Simulation summary

[r2SCAN] Rb2TiCl4Br2 (#139), +2.4% isotropic strain within the (001) plane: calculated direct band gap = 2.032 eV
[optB88-vdW] In6As5N (#157): calculated E_g = 0.00 eV
[r2SCAN] Ca4Au4BiSb3 (#215), lattice fixed to that of Sr4Au4BiSb3: calculated E_g = 0.00 eV
[HSE06] CaAgAl4Ge2 (#166) (remark: without LO-TO splitting): maximum zone-center phonon frequency (no LO-TO splitting) = 308 cm^-1
[HSE12s+SOC] MgHg3ZnS5 (#160): electron effective mass = 0.14 mₑ
[optB86b-vdW] La2TaNb3Ir4 (#21): DOS near E_F (about ±0.2 eV) = 0.652 states/eV per atom
[SevenNet-l3i5+D3(BJ) (machine-learned potential)] Pb2HfTiO6 (#44), under 8 GPa pressure: lowest q = 0 optical phonon frequency ν_opt (minus sign if imaginary) = 38.86 cm^-1
[HSE06] Nb3RuMo4 (#123): atomic volume = 16.0 A^3/atom
[HSE06] Mg4TaNbN6 (#8), under 10 GPa pressure: calculated direct band gap = 2.823 eV
[RPA@r²SCAN] LiAgO (#216): formation energy from the elements = -0.73 eV per atom
[r2SCAN] CaYCuSi (F-43m): DOS near E_F (about ±0.2 eV) = 0.395 states/eV per atom, Fermi velocity averaged over the Fermi surface = 4.717 10⁵ m/s, intraband plasma frequency ω_p (isotropic average) = 3.713 eV, orientation-averaged ρλ product = 21.57 10⁻¹⁶ Ω m²
[HSE06] BaCa3Ge8 (#155): formation energy from the elements = -0.40 eV per atom
[r²SCAN+SOC] Fr2GeCl4 (#139): formation energy from the elements = -1.68 eV per atom
[LDA] PbGa2Te4 (#66): reciprocal of the direction-averaged inverse hole effective mass = 0.393 mₑ
[HSE06] Th3P4 (R-3m): calculated direct band gap = 0.161 eV; vs measured: Th3P4 (I-43d): band gap 0.44 eV (experimental value quoted from Schoenes et al.)
[r²SCAN+D3(BJ)] N4I3BrCl4 (#2): excess enthalpy over a mechanical mixture of P-1 NBrCl and P-1 NICl = 2.072 meV/atom